Simulation summary

[HISS] tetragonal TaNi6Cd in P4/mmm: electronic DOS in a window of about ±0.2 eV centered on the Fermi energy = 0.347 states/eV per atom
[DFT (LDA)] GeSb2Se4 in R-3m, -1.5% uniaxial strain along [0001] (remark: without LO-TO splitting): top zone-centre optical mode = 209 cm⁻¹
[DFT-HSE06] tetragonal Co4Al3Sn in P4/mmm, same cell size and shape as Co4Al3Ge: electronic DOS in a window of about ±0.2 eV centered on the Fermi energy = 0.231 states/eV per atom, degree of spin polarisation around E_F = 8.93 %, largest atomic spin magnetic moment = 0.983 Bohr magnetons
[vdW-DF3-opt2] cubic Zn3NF3 in Pm-3m: average volume per atom = 11.1 Å^3/atom
[r2SCAN+SOC] monoclinic Zr4CN3 in P2/m: electronic DOS in a window of about ±0.2 eV centered on the Fermi energy = 0.279 states/eV per atom
[MS-B86bl] tetragonal KSe8 in I-4m2: average volume per atom = 43.1 Å^3/atom
[SevenNet-0 (machine-learned potential)] orthorhombic Li2Mg in Cmcm (remark: without LO-TO splitting): top zone-centre optical mode = 297 cm⁻¹
[DFT-HSE06] rhombohedral Ba2IrCu in R3m, under biaxial strain of -0.75% in the (0001) plane: calculated band gap = 0.00 eV
[r2SCAN+SOC] rhombohedral Pd2CuSn4 in R-3m: calculated band gap = 0.00 eV
[HISS] tetragonal MgRh2Al in P4/mmm: electronic DOS in a window of about ±0.2 eV centered on the Fermi energy = 0.212 states/eV per atom, ⟨v_F⟩ = 10.04 10⁵ m/s, shear modulus (VRH average) = 102.5 GPa, E_Hill = 256.0 GPa, elastic modulus C11 = 325.4 GPa, elastic modulus C12 = 103.1 GPa
[DFT-r2SCAN] cubic Dy4Pt4BiSb3 in P-43m: calculated band gap = 0.00 eV
[rev-vdW-DF2] antiperovskite Ca3SnO, biaxially strained by +1.5% in the (111) plane, cell otherwise fixed: lowest q = 0 optical phonon frequency ν_opt (minus sign if imaginary) = 103.7 cm⁻¹
[DFT-HSE06] L21 YAu2In: lowest q = 0 optical phonon frequency ν_opt (minus sign if imaginary) = 66.02 cm⁻¹
[TM] orthorhombic LaZnAl in Imm2, biaxially strained by +2% in the (001) plane, cell otherwise fixed: electronic DOS in a window of about ±0.2 eV centered on the Fermi energy = 0.535 states/eV per atom
[DFT-HSE06] rhombohedral YAlCO in R-3m: calculated band gap = 1.27 eV
[MS2] L10 TiIr: average volume per atom = 14.7 Å^3/atom; vs expt.: volume = 15.21 Å³/atom (diffraction)